Calculated properties

* MgScAlO4 (R3m): RPA on RPBE's orbitals, for r2SCAN+rVV10's lowest face surface energy γ (RPA) 1.35 J m⁻²
* Co3Ni4(107) slab (I4/mmm): RPBE (remark: on (107), next to Co) RPBE activation energy for N2* dissociation 2.07 eV, activation barrier Ea for dissociating gaseous N2 on the surface, calculated with the RPBE functional 1.90 eV, RPBE energy of N2 fragments coadsorbed on neighboring sites 1.39 eV, RPBE transition-state energy for N2 dissociation 1.896 eV
* Sr2AgScO4 (P4/mmm): r2SCAN density 4.84 g/cm3, signed distance to the hull of all other phases (positive above) 74 meV per atom, cohesive energy per atom 5.41 eV per atom
* Pd2ZnSi (P21): r2SCAN density 9.07 g/cm3, signed distance to the hull of all other phases (positive above) 0 meV per atom, cohesive energy per atom 4.14 eV per atom, DOS at EF 0.24 per eV per atom
* HgInAsSe (R3m): HSE06 with spin-orbit coupling where it matters, averaged at 300 K, over all directions average effective mass of holes with the HSE06 hybrid functional 0.31 m_e
* Zr3Ir2In3 (P-62m): r2SCAN magnetic moment 0.0 μB per atom
* ZnTiNb2O8 (P2): HSE06 calculated direct gap Eg^dir 4.28 eV
* Ba3InIr2O9 (P63/mmc), neutral vacant O site: r2SCAN M_tot(with vacancy) − M_tot(pristine) 2.17 Bohr magnetons
* ZnSO4 (I-4): a hybrid's calculation of manganese's light (HSE06 ΔSCF on r2SCAN+U's structure, scaled to measurement) Mn²⁺ emission energy 2.372 eV
* Sc2S3 (Fddd): HSE06 calculated band gap 2.0 eV; vs experiment: band gap = 2.53 eV (powder, diffuse reflection spectroscopy)
* YVO4 (I41/amd): QSGW with the vertex QP energy gap at the vertex-corrected QSGW level 5.65 eV, minimum vertical gap Eg,dir at the vertex-corrected QSGW level 5.65 eV; vs experiment: band gap = 3.8 eV
* CeTiGe(001) slab (P4/nmm): r2SCAN surface energy γ 0.8 J m⁻²
* TiMnIr2 (Fm-3m): r2SCAN volume 14 A^3/atom
* ZrCu (Cm): r2SCAN volume 17 A^3/atom
* SrPb3O4 (P-62c): r2SCAN magnetic moment 0.0 μB per atom
* Fe15O16 (P1): HSE06 E_form -1.5 eV per atom
* La3Fe5O12 (Ia-3d): r2SCAN+U shear modulus 69 GPa, elastic modulus 179 GPa
* chalcopyrite CuGaTe2, neutral vacant Te site, Te-rich conditions: r2SCAN+rVV10 formation energy 2.8 eV
* KCeGeSe4 (P21): r2SCAN calculated band gap 0.9 eV
* Sr2La2O5 (Cmce): the study of doping limits (r2SCAN, against HSE06's band edges) E_CBM − E_pin for n-type doping 0.72 eV, EF − EV at the p-type doping limit 1.43 eV
* CuZn2InSe4(103) slab (I-4): r2SCAN+rVV10 surface energy γ 0.7 J m⁻²
* ZrO2 (Pca21), As atom occupying a Zr lattice site: the study of a defect in HSE06 (with r2SCAN's lattice and size correction) donor level below the CBM (HSE06) 2.98 eV, HSE06 acceptor ionisation energy of the defect, measured from the top of the valence band 2.53 eV, HSE06 ionization energy of the deepest defect level, measured from the nearer band edge 2.53 eV
* Mg2SnGeP4 (I-4): the Wannier-Mott model (on r2SCAN's masses and permittivity) (remark: by the Wannier-Mott model) calculated binding energy of the exciton associated with the optical gap 0.04 eV
* ZrSn2Se4 (Pbam), neutral Se vacancy, Se-rich: r2SCAN+rVV10 formation energy 2.5 eV